First-principles data

- TiV2NbO8 (Pmmm): DFT (PBE) DOS within ~0.4 eV of EF 0.491 states/eV per atom, spin polarization ratio near the Fermi energy 78.09 %, maximum local spin moment 1.304 μB
- Ca2SO (P4/mmm): DFT (PBEsol) orientationally averaged effective hole mass (harmonic average) 0.676 m0, VRH shear modulus G 53.21 GPa, E_Hill 129.4 GPa, elastic tensor component C11 145.7 GPa, elastic tensor component C12 49.10 GPa
- orthorhombic LiCuVO4, (010) in-plane biaxial strain of -4.5%: DFT (r2SCAN) maximum local spin moment 0.661 μB [measured: unstrained LiCuVO4 (orthorhombically distorted inverse spinel, Imma): ordered moment 0.31 μB (single crystal, for Cu, elastic neutron diffraction)]
- Ge2SSe (P1): DFT (PBEsol) (remark: doubtful: it includes the strain energy of another functional's geometry) heat of formation -0.26 eV/atom